Simulation summary

According to PET-MAD-S 1.6 (machine-learned potential), cubic germanium(II) telluride (Fm-3m) has a formation energy from the elements of 0.0 eV/atom. Experimentally, GeTe (R3m) has a formation enthalpy of -32.64 kJ/mol (298 K).
At the DFT-PBEsol level, AuInTe2 (P3m1) shows a formation energy from the elements of -0.1 eV/atom.
According to DFT-PBE, GaAlAsSb (P3m1) has a formation energy from the elements of -0.2 eV/atom.
According to DFT (LDA), CrI2 (Cmc21) (remark: doubtful) has a formation energy from the elements of -0.6 eV/atom. Experimentally, it has a formation enthalpy of -159 kJ/mol (orthorhombic).
At the TPSS level, triclinic O12P3Sr5 (P-1) (remark: doubtful: it includes the strain energy of another functional's geometry) shows a formation energy from the elements of -2.3 eV/atom.
At the AM05 level, tetragonal AsW (I41md) (remark: doubtful: it includes the strain energy of another functional's geometry) shows a formation energy from the elements of 0.2 eV/atom.
At the DFT-PBE level, tetragonal IrRu (P4/mmm) (remark: doubtful: it includes the strain energy of another functional's geometry) shows a formation energy from the elements of 0.0 eV/atom.
According to DFT-PBEsol, B3 beryllium telluride has a formation energy from the elements of -0.4 eV/atom.
According to DFT-PBEsol, rock-salt hafnium(III) nitride has a formation energy from the elements of -2.0 eV/atom. As measured, HfN (Fm-3m) has a formation enthalpy of -373.6 kJ/mol (298 K, Kubaschewski thermochemical tables).
According to MACE-MPA-0 (machine-learned potential), hexagonal AlC2TaTi2 (P63mc) has a formation energy from the elements of -0.8 eV/atom.
According to MACE-MPA-0 (machine-learned potential), a two-dimensional structure of α-titanous chloride (1 monolayer) (remark: doubtful: it includes the strain energy of another functional's geometry) has a formation energy from the elements of -1.7 eV/atom.
At the PET-OMat-S (machine-learned potential) level, triclinic Al3BIn2N6 (P1) shows a formation energy from the elements of -0.8 eV/atom.
According to PET-MAD-S 1.6 (machine-learned potential), Ga2AlAsSb2 (Imm2) has a formation energy from the elements of -0.3 eV/atom.
According to PET-OMAD-S (machine-learned potential), half-Heusler CuMgSn has a formation energy from the elements of -0.2 eV/atom.
At the DFT (LDA) level, tetragonal AsAuCu2S4 (P-42m) (remark: doubtful: it includes the strain energy of another functional's geometry) shows a formation energy from the elements of -0.2 eV/atom.
At the DFT (LDA) level, monoclinic AlGa3In2Sb6 (Pm) shows a formation energy from the elements of -0.1 eV/atom.
At the DFT-PBE level, hexagonal Hg2Na (P6/mmm) shows a formation energy from the elements of -0.2 eV/atom. When it is measured, the formation enthalpy is -75 kJ/mol (at room temperature).
At the DFT-PBE level, HfV3 (Cmmm) shows a formation energy from the elements of 0.2 eV/atom.
According to AM05, tetragonal Ag2InSn (P4/mmm) (remark: doubtful: it includes the strain energy of another functional's geometry) has a formation energy from the elements of 0.0 eV/atom.
At the DFT-PBE level, tetragonal Hf2Ni2Sn (P4/mbm) shows a formation energy from the elements of -0.6 eV/atom.
At the rev-vdW-DF2 level, triclinic Cu2SSe3SnZn (P1) shows a formation energy from the elements of -0.4 eV/atom.
At the PET-OMAD-S (machine-learned potential) level, tetragonal Be2CaGe2 (P4/nmm) shows a formation energy from the elements of -0.3 eV/atom.
According to DFT-PBEsol, TiTaCoAl3 (Amm2) has a formation energy from the elements of -0.3 eV/atom.
According to DFT-r2SCAN, orthorhombic Ge2Si2TaTi (F222) has a formation energy from the elements of -0.4 eV/atom.
According to DFT-PBEsol, tetragonal Cr2In (I4/mmm) has a formation energy from the elements of 0.3 eV/atom.
According to DFT-r2SCAN, B27 titanium monosilicide has a formation energy from the elements of -0.8 eV/atom. Measurements on it find a formation enthalpy of -39.2 kcal/mol (298 K).
At the DFT-r2SCAN level, B20 chromium monosilicide (remark: doubtful: it includes the strain energy of another functional's geometry) shows a formation energy from the elements of -0.1 eV/atom. In the lab, CrSi (P213) shows a formation enthalpy of -0.276 eV/atom (298 K, Knudsen effusion mass spectrometry).
At the DFT-PBEsol level, monoclinic N8Nb4Ta3V (Cm) shows a formation energy from the elements of -1.3 eV/atom.
At the r2SCAN+D3(BJ) level, rhombohedral BiSbSeTe2 (R3m) (remark: doubtful: it includes the strain energy of another functional's geometry) shows a formation energy from the elements of -0.2 eV/atom.
At the DFT-r2SCAN level, tetragonal HfTiO4 (hafnium titanate) (I41/a) (remark: doubtful: it includes the strain energy of another functional's geometry) shows a formation energy from the elements of -3.6 eV/atom. When HfTiO4 (orthorhombic alpha-PbO2 type, disordered, Pbcn) is measured, the formation enthalpy is -2034 kJ/mol (powder, 298 K, oxide-melt solution calorimetry with tabulated oxide enthalpies).
According to PW91, AuCu3Sn4 (Cmce) (remark: doubtful: it includes the strain energy of another functional's geometry) has a formation energy from the elements of 0.0 eV/atom.
According to PBE+D3(BJ), hexagonal BiC2V (P63mc) has a formation energy from the elements of 0.9 eV/atom.